## tungsten triselenide (P21/c)
PBEsol results
remark: without LO-TO splitting
top zone-centre optical mode: 283 cm^-1

## B2NP (R3m), +2% (0001) biaxial strain, out-of-plane dimension fixed
PET-MAD-S 1.6 (machine-learned potential) results
remark: without LO-TO splitting
top zone-centre optical mode: 991 cm^-1

## B20 RuGe
PBEsol results
remark: without LO-TO splitting
top zone-centre optical mode: 301 cm^-1

## c-boron nitride, ε = +3% along [111], all other strain components zero
PBE+D4 results
remark: without LO-TO splitting
top zone-centre optical mode: 1039 cm^-1
observed: unstrained BN (zinc blende (cubic), F-43m): highest zone-centre phonon = 1056 cm⁻¹ (Raman scattering)

## Ti3Bi (P63/mmc)
PBEsol results
remark: doubtful: differences from other cells or methods may come from unequal k-meshes, smearings or other settings; without LO-TO splitting
top zone-centre optical mode: 253 cm^-1

## In2B3N3P2 (Cm)
PET-OMat-S (machine-learned potential) results
remark: without LO-TO splitting
top zone-centre optical mode: 1016 cm^-1

## KLaHf2O6 (P4/mmm), at 6 GPa
PBEsol results
remark: without LO-TO splitting
top zone-centre optical mode: 824 cm^-1

## ScInN2 (Pmmn)
PBE results
remark: without LO-TO splitting
top zone-centre optical mode: 550 cm^-1

## Ruddlesden-Popper distrontium titanate, at 5 gigapascals
rigid-ion Morse (force field) results
remark: without LO-TO splitting
top zone-centre optical mode: 738 cm^-1
observed: Sr2TiO4 (I4/mmm) at ambient pressure: highest zone-centre phonon = 578 cm⁻¹ (powder, Raman)

## CoAl3 (Pm-3m), under uniaxial strain of -3% in the [111] direction
MEAM (force field) results
remark: without LO-TO splitting
top zone-centre optical mode: 419 cm^-1

## SiGe (Pmma), under uniaxial strain of -0.8% in the [001] direction
GFN1-xTB (tight binding) results
remark: without LO-TO splitting
top zone-centre optical mode: 436 cm^-1
observed: Si0.5Ge0.5 (diamond-type random alloy, Fd-3m): highest zone-centre phonon = 490 cm⁻¹ (film, 300 K, Raman scattering)

## ZnPbS2 (R-3m)
PET-OMat-S (machine-learned potential) results
remark: without LO-TO splitting
top zone-centre optical mode: 255 cm^-1

## lead(II) carbonate (R3m)
MACE-MPA-0 (machine-learned potential) results
remark: without LO-TO splitting
top zone-centre optical mode: 1336 cm^-1
observed: PbCO3 (Pnma): highest zone-centre phonon = 1477 cm⁻¹ (298 K, Raman spectroscopy)

## W2Co3Ni3 (Pmmm)
PET-OMat-S (machine-learned potential) results
remark: without LO-TO splitting
top zone-centre optical mode: 246 cm^-1

## aluminium arsenide, under biaxial strain of -1% in the (001) plane
PBE results
remark: without LO-TO splitting
top zone-centre optical mode: 351 cm^-1
observed: unstrained AlAs (zinc blende, F-43m): highest zone-centre phonon = 363 cm⁻¹ (Raman)

## Hf4VN5 (R-3m)
PET-OMat-S (machine-learned potential) results
remark: without LO-TO splitting
top zone-centre optical mode: 545 cm^-1

## LaSO (Cmce), under uniaxial strain of -0.75% in the [100] direction
MACE-MPA-0 (machine-learned potential) results
remark: without LO-TO splitting
top zone-centre optical mode: 469 cm^-1
observed: unstrained LaSO (Cmce): highest zone-centre phonon = 498 cm⁻¹ (powder, Raman)

## LaBiAl2O6 (P4/mmm)
PBE results
remark: without LO-TO splitting
top zone-centre optical mode: 669 cm^-1

## BaFCl (P4/nmm), on the lattice of PbFCl
vdW-DF2 results
remark: without LO-TO splitting
top zone-centre optical mode: 315 cm^-1

## YHfZr3AlN2 (P3m1)
SevenNet-0 (machine-learned potential) results
remark: without LO-TO splitting
top zone-centre optical mode: 436 cm^-1

## L10 VIr, under biaxial strain of +0.75% in the (001) plane
PBE results
remark: without LO-TO splitting
top zone-centre optical mode: 231 cm^-1

## Sn3Si5 (P3m1)
PET-OMat-S (machine-learned potential) results
remark: without LO-TO splitting
top zone-centre optical mode: 434 cm^-1

## CuPt-ordered In2PAs (R3m), under uniaxial strain of +0.5% in the [0001] direction
GFN1-xTB (tight binding) results
remark: without LO-TO splitting
top zone-centre optical mode: 326 cm^-1

## In2CTe (R3m)
PBE+D4 results
remark: without LO-TO splitting
top zone-centre optical mode: 484 cm^-1